First-principles data

PET-OMat-S (machine-learned potential) gives CrTa4NbSi6 (space group P2/m) (remark: without LO-TO splitting) a highest Γ-point phonon frequency of 412 1/cm.

WC gives Cu6Ni (space group R-3) a density of states N(E) averaged over approximately EF ± 0.2 eV of 0.380 states/eV per atom.

MACE-MPA-0 (machine-learned potential) predicts that CSi3 (space group P-4m2) (remark: doubtful: it relaxed to a cell whose proportions differ from the given one's by over 8%) has a Hill shear modulus of 48.40 GPa, a modulus of elasticity (Hill average) of 126.7 GPa, an elastic modulus C11 of 167.6 GPa, an elastic modulus C12 of 61.12 GPa, an elastic modulus C13 of 91.29 GPa and an elastic modulus C33 of 177.2 GPa.

r²SCAN+D3(BJ) gives SnO (space group Pmn21) (-0.5% equibiaxial strain in (100)) a directionally averaged hole effective mass (harmonic mean) of 0.725 m_e.

MACE-MPA-0 (machine-learned potential) gives Bi2CdMgNaK (space group Pmm2) a wavenumber of the lowest-lying optical phonon at the Brillouin zone centre (negative if imaginary) of 40.43 1/cm.

r²SCAN+rVV10 predicts that C6H4ClN3 (space group P-1) (P = 1 GPa) has a cell volume per atom of 9.7 Å^3/atom. In experiments on C6H4ClN3 (P-1) at ambient pressure, the volume is 10.63 Å³/atom (100 K, diffraction).

MACE-MPA-0+D3(BJ) (machine-learned potential) gives C14H8ClNO2 (space group P212121) (P = 1.5 GPa) (remark: doubtful: it relaxed to a cell whose proportions differ from the given one's by over 8%; without LO-TO splitting) a highest Γ-point phonon frequency of 3173 1/cm.

MACE-MPA-0 (machine-learned potential) predicts that Pt2Rh3Al5 (space group P4/mmm) (remark: without LO-TO splitting) has a highest Γ-point phonon frequency of 335 1/cm.

PBEsol predicts that AuRbSe (space group Cmcm) (+2% equibiaxial strain in (001)) has a strain energy of 1.969 meV atom⁻¹ and an average in-plane stress (σxx + σyy)/2 (tensile > 0) of 0.493 GPa.

HSE06 predicts that GeSi10C5 (space group P3m1) (remark: doubtful: it includes the strain energy of another functional's geometry) has a ΔHf of 0.66 eV/atom.

PBEsol predicts that Mo2Co2Nb3 (space group R-3m) has a wavenumber of the lowest-lying optical phonon at the Brillouin zone centre (negative if imaginary) of 137.1 1/cm.

RPA@r²SCAN predicts that Mo2RhNi (space group P4/mmm) has a ΔHf of -0.03 eV/atom.

PBEsol+SOC predicts that MoNb (space group Pm-3m) (remark: doubtful: it includes the strain energy of another functional's geometry) has a ΔHf of -0.13 eV/atom.

GLLB-SC predicts that Cu2KRb3Sb2 (space group Pm) (uniaxial [100] strain of -3.6%) has a calculated band-gap energy of 2.67 eV.

HSE06 predicts that AuSbTe (space group C2/c) has a cell parameter a of 11.99 Å, a cell parameter along the b axis of 4.697 Å, a lattice parameter c of 12.49 Å, a ρ of 8.735 g/cm³, an average nearest-neighbor distance of 2.713 Å and a lattice angle β of the conventional cell of 105.1 degrees. Experiment gives AuSbTe (C2/c) a = 11.956, b = 4.483, c = 12.341 Å (295 K, powder X-ray diffraction, on the paper's own axes).

PBEsol+DMFT gives V2CO (space group P63/mmc) (applied [0001]–[1-100] shear of +3.6%) a max. long-lived d moment (PM state) of 0.200 Bohr magnetons, a maximum equal-time d-shell moment of 1.766 Bohr magnetons and a ratio of the quasiparticle effective mass to the band mass of 1.335.

HSE06+SOC gives NpI3 (space group P63/m) (remark: not the ground state) a net magnetic moment μ of 0.92 μB per atom.

HSE06 gives AlHfS2 (space group R-3m) (remark: doubtful) a mean magnitude of the group velocity on the Fermi surface of 7.265 10⁵ m/s.

r2SCAN gives Al2Sr2O5 (space group Immm) a cell volume per atom of 19.9 Å^3/atom.

PBEsol+SOC predicts that InCuSTe (space group R3m) (remark: doubtful) has a mean magnitude of the group velocity on the Fermi surface of 3.333 10⁵ m/s.

PET-OMat-S (machine-learned potential) predicts that ZnHfO3 (space group R3c) has an elastic modulus C44 of 76.16 GPa, a Poisson's ratio from the Hill-averaged bulk and shear moduli of 0.288, a polycrystalline longitudinal elastic wave velocity vl of 5.646 km s⁻¹, a transverse acoustic velocity vT in polycrystalline form of 3.081 km s⁻¹ and an elastic-constant Debye temperature TD of 448.5 K.

G0W0+BSE gives CdSnSi2O7 (space group C2) a reflectance at 589 nm of 8.208 % and a n at 589 nm of 1.803.

PBEsol predicts that NiCoFeV (space group Pmmm) (remark: doubtful) has a net magnetic moment μ of 0.44 μB per atom.

PET-OMAD-S (machine-learned potential) gives Ga4As3Sb (space group P-4m2) a ΔHf of -0.25 eV/atom.